HISS run on aluminum nitride, r²SCAN-relaxed geometry finished: calculated least direct gap = 6.62 eV; vs expt.: band gap 6.28 eV
rev-vdW-DF2 run on iron trigallide (space group P4_2/mnm) finished: lattice constant a = 6.236 Å, lattice constant c = 6.544 Å; vs expt.: a = 6.267, c = 6.56 Å (tetragonal, powder XRD)
vdW-DF2 run on AuBe5-type ZrNi5 (space group F-43m) finished: lattice constant a = 6.868 Å; vs expt.: a = 6.71 Å (powder X-ray diffraction)
G₀W₀@r²SCAN run on rhombohedral bismuth telluride, geometry from r2SCAN plus rVV10 nonlocal correlation finished: calculated band gap = 0.91 eV; vs expt.: band gap 0.13 eV (tetradymite-type, 300 K)
r²SCAN0 run on calcium zinc oxysulfide (space group P6_3mc) finished: energy of formation = -2.15 eV/atom
r2SCAN meta-GGA run on CsCl-type LuIr finished: cohesive energy = 6.74 eV per atom
PBE0 run on rhombohedral bismuth finished: volume = 36.2 Å³/atom; vs expt.: volume 35.38 Å³/atom (diffraction)
rVV10 run on delta-vanadium nitride finished: volume = 9.0 Å³/atom; vs expt.: volume 8.77 Å³/atom (diffraction)
GGA-PBEsol run on Ru3Sn7 (space group Im-3m) finished: energy of formation = -0.23 eV/atom
r²SCAN+D4 run on nickel finished: net moment = 0.74 μB/atom; vs expt.: saturation moment per atom 0.6 μB (fcc)
r²SCAN+D3 run on rutile ZnF2 (space group P42/mnm) finished: static permittivity = 7.5
r²SCAN+rVV10 run on BaAg2SnS4 (space group I222) finished: volume = 24.7 Å³/atom; vs expt.: volume 24.78 Å³/atom (diffraction)
r²SCAN+rVV10 run on strontium thiogallate (space group Fddd) finished: energy of formation = -1.39 eV/atom
LAK run on BaMgF4 (space group Cmc21) finished: lattice constant a = 4.135 Å, lattice constant b = 14.400 Å, lattice constant c = 5.835 Å; vs expt.: a = 4.126, b = 14.518, c = 5.821 Å (orthorhombic BaZnF4 type, single crystal, Cmc21 setting, single-crystal diffraction data from literature, on the paper's own axes)
B3LYP run on stannite copper cadmium tin selenide (space group I-42m) finished: energy of formation = -0.51 eV/atom
LC-ωPBE run on IrSb3 (space group Im-3), on the r2SCAN structure finished: calculated least direct gap = 4.79 eV
r²SCANh run on CeCo3B2 (space group P6/mmm) finished: net moment = 0.00 μB/atom
optB88-vdW run on beta-cesium sulfate finished: volume = 20.0 Å³/atom; vs expt.: volume 20.00 Å³/atom (diffraction)
r²SCAN0 run on fergusonite lanthanum niobate (remark: of the electrons alone, at long wavelengths) finished: refractive index = 2.00, birefringence = 0.0853; vs expt.: refractive index 2.094 (fergusonite, single crystal, middle principal value)
HSE06, corrected for spin-orbit coupling run on Ba5In4Te4S7 (space group Imm2) finished: energy of formation = -1.49 eV/atom
HSE06 hybrid DFT run on Ni3Ti-type TiPd3 finished: lattice constant a = 5.496 Å, lattice constant c = 8.971 Å; vs expt.: a = 5.489, c = 8.964 Å (DO24)
B3LYP run on magnesium aluminate spinel finished: bulk modulus = 194 GPa; vs expt.: bulk modulus 197 GPa (polycrystal, 294 K, impulse excitation)
HSEsol run on scheelite lithium gadolinium fluoride finished: volume = 12.2 Å³/atom
revPBE+D3 run on A15 Nb3Pb finished: energy of formation = 0.08 eV/atom; vs expt.: formation enthalpy -41.6 kJ/mol, or -0.1078 eV/atom (high-temperature direct synthesis calorimetry)